rev-vdW-DF2 run on Al2PCl in P-6m2 finished: cell volume per atom = 26 Å³/atom
PBEsol+U run on Pb2SnTiO6 in P4/mmm finished: theoretical E_g (direct) = 1.937 eV
PBE run on tantalum palladium sulfide Ta2PdS6, 2D slab, in-plane ε_xx = ε_yy = +1.5% finished: electron work function = 5.7 eV
PBEsol run on Ag6ScAl5O12 in P-31m (remark: doubtful) finished: harmonic mean of the directional hole effective masses = 4.410 m_0
HSE06 run on Sr2AgO6I in Fm-3m, in the unit cell of Ba2AgO6I finished: theoretical E_g (direct) = 0.985 eV
r2SCANh run on Al3PAs2 in P3m1, in the unit cell of Ga3PAs2 finished: theoretical bandgap energy = 2.2 eV
PBEsol run on NbV3O8 in P2/m finished: cell volume per atom = 10 Å³/atom
CHGNet 0.3.0 (machine-learned potential) run on strontium cobalt iridium oxide Sr3CoIrO6 in R-3c, (0001)-plane biaxial strain: +1.5% finished: strain energy per atom = 2.853 meV atom⁻¹, ⟨σ_∥⟩ (tension positive) = 2.096 GPa
rev-vdW-DF2 run on 2H-tin disulfide in P-3m1 finished: cell volume per atom = 23 Å³/atom
optB88-vdW run on HfSeTe, 2D slab finished: electron work function = 5.1 eV
SevenNet-l3i5 (machine-learned potential) run on intermetallic Mn3CuZn4 in Cmmm finished: formation energy = 0.0 eV atom⁻¹
PBEsol run on ZrO2 in P42/nmc, +2% biaxial strain in the (110) plane finished: unit-cell edge length a = 3.608 Å, c lattice constant = 5.280 Å, crystallographic density D_x = 5.957 g cm⁻³, average nearest-neighbour interatomic distance = 2.074 Å, shortest bond length from Zr to its first coordination sphere = 2.074 Å, distance from Zr to its farthest first-shell neighbor = 2.074 Å; vs expt.: unstrained ZrO2 (tetragonal, P42/nmc): a = 5.11 Å (face-centred fluorite-type cell), density = 6.1 g/cm³
PBE run on manganese dioxide in P4_2nm, (001)-plane biaxial strain: +2% finished: largest local magnetic moment (spin contribution) = 2.515 μ_B, ⟨σ_∥⟩ (tension positive) = 6.872 GPa; vs expt.: unstrained MnO2 (rutile, P42/mnm): ordered moment = 2.34 μB (for Mn, neutron scattering)
PBE+D3(BJ) run on W3MoSe6Te2 in Pmm2, -1% [001] uniaxial strain finished: distance from W to its farthest first-shell neighbor = 2.705 Å, avg. transverse strain ε_T = 0.183 %
PBE+D3(BJ) run on Sn2S3Se in P3m1 finished: unit-cell edge length a = 3.706 Å, c lattice constant = 11.70 Å, crystallographic density D_x = 4.923 g cm⁻³, average nearest-neighbour interatomic distance = 2.609 Å
MACE-MPA-0 (machine-learned potential) run on indium gallium aluminum selenide In2GaAlSe6 in R3 finished: cell volume per atom = 24 Å³/atom
PBE run on scandium indium nitride ScInN2 in R-3m, +1.5% [1-100] uniaxial strain finished: cell volume per atom = 12 Å³/atom
PET-MAD-S 1.6 (machine-learned potential) run on tin germanide SnGe in P6_3mc finished: isotropic shear modulus μ (Hill approximation) = 27.46 GPa, polycrystalline Young's modulus (Hill) = 69.87 GPa, total-energy difference E − E_P-3m1 = -99.57 meV atom⁻¹, Poisson's ratio (Voigt–Reuss–Hill average) = 0.272, empirical-model Hv = 4.147 GPa, polycrystalline P-wave velocity = 4.006 km/s
PBE run on barium bismuth iridium oxide Ba2BiIrO6 in Fm-3m finished: formation energy = -1.7 eV atom⁻¹
LDA run on CaH2O2 in P-3m1 finished: harmonic mean of the directional hole effective masses = 1.098 m_0, isotropic shear modulus μ (Hill approximation) = 25.56 GPa, polycrystalline Young's modulus (Hill) = 65.64 GPa, single-crystal elastic constant C11 = 120.1 GPa, single-crystal elastic constant C12 = 42.02 GPa; vs expt.: shear modulus = 20.9 GPa (single crystal, Brillouin scattering), Young's modulus = 38 GPa, C11 = 102 GPa (portlandite, single crystal, Brillouin spectroscopy), C12 = 30.2 GPa (single crystal, Brillouin scattering)
Stillinger-Weber (force field) run on cadmium mercury zinc selenide Cd2HgZnSe4 in P3m1 finished: single-crystal elastic constant C44 = 22.47 GPa, Poisson's ratio (Voigt–Reuss–Hill average) = 0.295, polycrystalline P-wave velocity = 3.811 km/s, transverse wave speed c_T in a polycrystalline solid = 2.053 km/s, θ_D from the mean sound velocity = 229.1 K
LDA run on MgSiCSe in R3m (remark: doubtful: the gap is so narrow that the bands may be inverted) finished: average electron effective mass = 0.12 m_0
r²SCAN run on GeSc2SeTe3 in Imm2, -1.6% [010] uniaxial strain (remark: doubtful) finished: shortest bond length from Ge to its first coordination sphere = 2.865 Å, distance from Ge to its farthest first-shell neighbor = 2.959 Å
PBE+D3 run on rock-salt silver chloride finished: theoretical bandgap energy = 0.9 eV; vs expt.: band gap = 3.25 eV
SCAN run on intermetallic Nb2RuCo3 in P6_3/mmc (remark: doubtful: it includes the strain energy of another functional's geometry) finished: formation energy = -0.1 eV atom⁻¹
PBEsol run on CdZn2PAs in P4mm, in the unit cell of PbZn2PAs finished: theoretical bandgap energy = 0.0 eV
r2SCAN+D3(BJ) run on tantalum platinum sulfide TaPt2S6 in C2/m finished: formation energy = -0.7 eV atom⁻¹
PBEsol run on calcium gadolinium copper oxide CaGdCuO4 in I4mm, in the unit cell of SrGdCuO4 finished: density of electronic states g(E) within roughly 0.2 eV on either side of the Fermi level = 0.297 states/eV per atom, spin polarization around the Fermi energy = -0.26 %, largest local magnetic moment (spin contribution) = 6.781 μ_B
PBE run on PbSiGe2 in Pmm2, +2.25% shear strain between [100] and [001] finished: density of electronic states g(E) within roughly 0.2 eV on either side of the Fermi level = 0.073 states/eV per atom
WC run on KCsClI in P4/mmm, external pressure of 2 GPa finished: cell volume per atom = 40 Å³/atom
rSCAN run on molybdenum ditelluride, 2D slab, in-plane ε_xx = ε_yy = +2.4% finished: wavenumber of the lowest-lying optical phonon at the Brillouin zone centre (negative if imaginary) = 115.5 cm^-1
GW (G0W0 from PBE) run on zinc-blende cadmium sulfide in F-43m finished: theoretical bandgap energy = 2.0 eV; vs expt.: band gap = 2.42 eV (sphalerite, 298 K)